Simulation summary

| formula | space group | case | theory | calculated band gap [eV] | experiment |
|---|---|---|---|---|---|
| Cu3Ta | P4/mmm | - | hybrid DFT (HSE06) | 0.0 | - |
| GeRu | R-3m | lattice parameters set to PtGe values | r2SCAN+SOC | 0.0 | unstrained GeRu (B20 cubic, P213): band gap 0.15 eV (ceramic, electrical resistivity) |
| GaPt2Zr | P6_3/mmc | - | HSEsol | 0.0 | - |
| LaMg4Si3 | P4/mmm | - | DFT (r2SCAN) | 0.0 | - |
| Mo2N3TiZr6 | C2/m | - | DFT (PBEsol) | 0.0 | - |